Within PET-MAD, C1 N2 Sc6 (space group C2/m) (temperature: 1600) is found to have a thermal expansion anisotropy (α_max − α_min along the cell axes) from 300 K to 1600 K in MD with a universal potential of 5.7 ppm/K.
Within r²SCAN, the (31-3) face of Nb2 Ta5 W5 (space group C2/m) is found to have a surface energy of 2.86 J/m2.
CaBi2 (space group C2/m) was studied in r2SCAN+rVV10, where its enthalpy of formation equals -0.50 eV/atom.
Within r2SCAN+rVV10, Bi1 Ge4 Te5 (space group Immm) is found to have a total magnetic moment per atom of 0.00 μB/atom.
Within r2SCAN+U, Mn1 Nb1 O6 Sr2 (space group I4/m) is found to have an incompressibility of 157 GPa.
The neutral point defect V_Pr in Ir2 Pr1 Si1 (space group I41/amd) (under praseodymium-rich conditions) was studied in r²SCAN, where its energy of formation equals 5.15 eV.
Within r2SCAN+rVV10, Cl6 Hf1 Mg1 (space group P-31c) is found to have an enthalpy of formation of -2.21 eV/atom.
A dilute Mn solute in Hf6Al2N (space group Fm-3m) was studied in r²SCAN, where its dilute heat of solution of Mn equals -0.09 eV, its manganese solution energy E_sol at saturation equals 0.19 eV and its Mn-induced volume change per dopant atom equals 0.3 Å3.
ordered Cd0.2Zn0.8Se (space group I-4m2) was studied in DD-RSH-CAM with spin-orbit coupling, where its calculated band gap equals 2.62 eV. Experiment gives Cd0.2Zn0.8Se (alloy, zincblende, F-43m) a band gap of 2.37 eV (film, 300 K, spectroscopic ellipsometry).
Within r2SCAN+rVV10, Ag2 Bi1 Sb1 Sr1 (space group P4/nmm) is found to have a shear modulus of elasticity of 19 GPa and a Young modulus of 52 GPa.
Within HSE06, Al5O6(BO3) (space group Cmc21) is found to have a calculated band gap of 6.81 eV.
Ba2 S3 (space group I41md) was studied in HSEsol, where its total magnetic moment per atom equals 0.00 μB/atom.
Within r²SCAN, the (10-11) face of C1 Ta3 (space group R-3m) is found to have a work function φ of 4.05 eV.
Within r2SCAN+rVV10, the (0001) face of hexagonal perovskite Ba5Ta4O15 is found to have a surface energy of 0.88 J/m2.
Within r²SCAN, Co3 Ir1 Sc2 (space group P63/mmc) is found to have a total magnetic moment per atom of 0.00 μB/atom.
Within r²SCAN, the (001) surface of AlMoO3 (space group P21/m) is found to have an IP of 4.44 eV.
Within r2SCAN+rVV10, the (101) face of Bi1 Sb1 Te4 Tl2 (space group P2/m) is found to have a surface energy of 0.37 J/m2.
Within r²SCAN, Ru1 Y2 (space group I4/mcm) is found to have an incompressibility of 78 GPa.
Ir1 N1 Ti3 (space group Cmcm) was studied in r²SCAN, where its resistivity × mean free path (ρλ) equals 23.0 10⁻¹⁶ Ω m², its resistivity × electron MFP, best axis equals 17.3 10⁻¹⁶ Ω m², its (ρλ)_max (worst axis) equals 41.3 10⁻¹⁶ Ω m² and its spin polarization of the current (negative for minority spin) equals 0.00 %.
The (10-11) face of Ti3 Zr4 (space group P63/m) was studied in r²SCAN, where its work function φ equals 3.32 eV.
The (211) face of Al1 Cd1 Zr2 (space group P4/mmm) was studied in r²SCAN, where its work function φ equals 3.92 eV.
Ce3 Pt3 Sb4 (space group I-43d) was studied in HSE06, where its calculated band gap equals 0.80 eV. Experiment gives Ce3 Pt3 Sb4 (I-43d) a band gap of 0.08 eV.
Hf1 Ni2 Si1 (space group P63/mmc) was studied in r²SCAN, where its mass per unit volume equals 10.00 g/cc, its cohesive energy Ec equals 5.86 eV/atom and its Fermi-level density of states equals 0.65 per eV per atom.
Pb4 S5 Sb2 Te2 (space group R-3m) was studied in HSE06, where its calculated band gap equals 0.63 eV.